Simulation summary

Formula & Symmetry & Case & Functional & Remark & Result & observed \\
\hline
Nb$_2$Co$_3$Sn & - & (10$\bar{1}$0)-oriented slab, about 9 Å thick, orientation given in the ordered crystal's axes, with platinum in place of the outermost cobalt & PBEsol & - & calculated electronic band gap 0.00 eV & - \\
CaPtGa & P$\bar{6}$m2 & (11$\bar{2}$0) facet, 6.4 Å thick & HSE06 & - & workfunction 3.52 eV & - \\
MgNiSi & P4/nmm & neutral point defect Si$_\text{Mg}$, 48-atom cell, μ$_i$ = μ$_i$(pure element) & MACE-MPA-0 (machine-learned potential) & - & E$_{form}$ 0.97 eV & - \\
Hf$_3$NbC$_2$Si$_2$ & P3m1 & neutral point defect Hf$_\text{Nb}$, supercell size: 32 atoms & r2SCAN & - & average outward movement of the atoms coordinating the defect site 0.012 Å; maximum displacement of a host atom from its unrelaxed position 0.110 Å & - \\
Ga5NPAs3 & Imm2 & - & PBEsol & without LO-TO splitting & highest phonon wavenumber at q = 0 (without LO–TO splitting) 425 1/cm & - \\
Pb$_3$SSe$_2$ & P2$_1$/m & (0 1 0) facet, 8.5 Å thick & vdW-DF-C09 & - & conduction band minimum below the vacuum level 3.49 eV & - \\
TaW$_4$Mo$_5$ & P4/mmm & (1 0 1) facet, 9.3 Å thick & HSE06 & doubtful & density of states within about 0.2 eV of the Fermi energy 0.598 states/eV per atom & - \\
Ru2CuAl3 & Cmmm & (010) surface, 12.5 Å film & HSE06 & - & calculated electronic band gap 0.00 eV & - \\
Te$_2$As$_2$S & R$\bar{3}$m & - & rVV10 & - & V/N 26.8 Å^3/atom & - \\
Fe5C2 & C2/c & - & HSE06 & - & calculated electronic band gap 0.00 eV & - \\
NbMo2Pt & P42/mmc & neutral Mo-on-Pt antisite, 32-atom cell & r2SCAN & - & average outward movement of the atoms coordinating the defect site -0.008 Å; maximum displacement of a host atom from its unrelaxed position 0.030 Å & - \\
Cu$_3$Nb$_2$O$_8$ & P$\bar{1}$ & point defect Sc$_\text{Cu}$ (site 2 of 2), dopant: Sc, 16.7% & r2SCAN & not the ground state & calculated widest band gap in the vicinity of the Fermi level 1.180 eV; calculated E$_{gap}$ (HOMO-LUMO) 0.000 eV & Cu3Nb2O8 (P-1): band gap = 2.5 eV (film, 145 nm, 295 K, UV-vis absorption edge) \\
VPd & P4/mmm & - & SevenNet-l3i5 (machine-learned potential) & - & V/N 14.1 Å^3/atom & - \\
Mo5RuAgAl & Pmm2 & Sn substituting for Al, 1 in 4 & r2SCAN+rVV10 & - & density of states within about 0.4 eV of the Fermi energy 0.598 states/eV per atom & - \\
ε1-copper germanide & Pmmn & (1 0 0) facet, 4.2 Å thick & PBEsol & - & workfunction 4.80 eV & Cu3Ge (ε1 (orthorhombic), Pmmn): work function = 4.47 eV (film, epitaxial on c-plane sapphire, twinned, average over surface, KPFM) \\
AuCu I & - & (1 0 1) facet, 6.6 Å thick & EAM (force field) & - & surface energy 1.33 J m⁻² & - \\
FeGeOSe & Pca21 & sheet, 1 layer & PBEsol+DMFT & not the ground state & highest long-lived on-site d-electron moment in the paramagnetic (PM) phase 3.806 Bohr magnetons; largest instantaneous d-shell magnetic moment 3.836 Bohr magnetons & - \\
KLuO$_2$ & R$\bar{3}$m & (11$\bar{2}$0) facet, 8.4 Å thick & r2SCAN+D3(BJ)-ATM & - & conduction band minimum below the vacuum level 1.14 eV & - \\
Ti$_2$CrIr & P4/mmm & point defect Ag$_\text{Ir}$, site fraction 1/8 & PBEsol & - & density of states within about 0.4 eV of the Fermi energy 0.915 states/eV per atom; spin polarization near E$_F$ -5.43 %; total spin moment per cell 0.970 Bohr magnetons; highest spin magnetic moment among all atomic sites 0.163 Bohr magnetons & - \\
Ba$_2$PdCu$_3$Sb$_4$ & C222 & point defect Sn$_\text{Sb}$ (site 2 of 3), site fraction 1/12 & PET-OMat-S (machine-learned potential) & - & substitution energy 0.02 eV & - \\
Al$_3$B$_2$P$_5$ & R3m & - & HSE06 & - & calculated widest band gap in the vicinity of the Fermi level 1.671 eV; calculated E$_{gap}$ (HOMO-LUMO) 1.671 eV & - \\
B$_2$NP & P$\bar{4}$m2 & - & TPSS & doubtful: it includes the strain energy of another functional's geometry & formation energy from the elements -0.35 eV/atom & - \\
Rh$_2$CoAl & P3m1 & (11$\bar{2}$0) facet, 8.0 Å thick & PBEsol & - & surface energy 2.40 J m⁻² & - \\
1T-hafnium ditelluride & - & point defect Y$_\text{Hf}$, site fraction 1/9 & rev-vdW-DF2 & doubtful & substitution energy -0.88 eV & - \\
IrSiTe & P21/c & (010) surface, 12.5 Å film & TASK & - & conduction band minimum below the vacuum level 4.57 eV & - \\
FeNi6 & I4/mmm & (100) surface, 6.1 Å film & PBEsol & - & surface energy 2.75 J m⁻² & - \\
Ag$_2$Cu$_2$TiS$_4$ & I$\bar{4}$2m & point defect P$_\text{S}$, site fraction 1/16 & HSE06 & - & calculated widest band gap in the vicinity of the Fermi level 1.590 eV; calculated E$_{gap}$ (HOMO-LUMO) 0.478 eV; total spin moment per cell 1 Bohr magnetons; highest spin magnetic moment among all atomic sites 0.202 Bohr magnetons & - \\
Sc$_3$InGa$_2$N$_6$ & Pm & point defect P$_\text{N}$ (next to 3 Ga and 3 Sc), site fraction 1/12 & r2SCAN & - & lattice constant a 4.750 Å; length of lattice vector b 4.499 Å; c 7.043 Å; average distance from the dopant site to its 6 nearest neighbors 2.453 Å; change in cell volume per atom 7.394 % & - \\
Sc$_4$RhGa$_3$ & P4/mmm & (1 1 0) facet, 7.0 Å thick & r2SCAN & - & nearest-neighbor distance averaged over all atoms 2.823 Å; z$_{max}$ − z$_{min}$ of the slab's atomic positions 4.924 Å; shortest nearest-neighbor distance 2.611 Å & - \\
W$_4$C$_3$ & R$\bar{3}$m & (11$\bar{2}$0) facet, 6.0 Å thick & PBEsol & - & density of states within about 0.2 eV of the Fermi energy 0.550 states/eV per atom & - \\
Sc$_6$PtTe$_2$ & P$\bar{6}$2m & (10$\bar{1}$0) facet, 6.7 Å thick & LDA & doubtful: it includes the strain energy of another functional's geometry & surface energy 1.13 J m⁻² & - \\
Cr3B2 & P4/mbm & neutral B vacancy, 30-atom cell & HISS & - & density of states within about 0.4 eV of the Fermi energy 0.371 states/eV per atom & - \\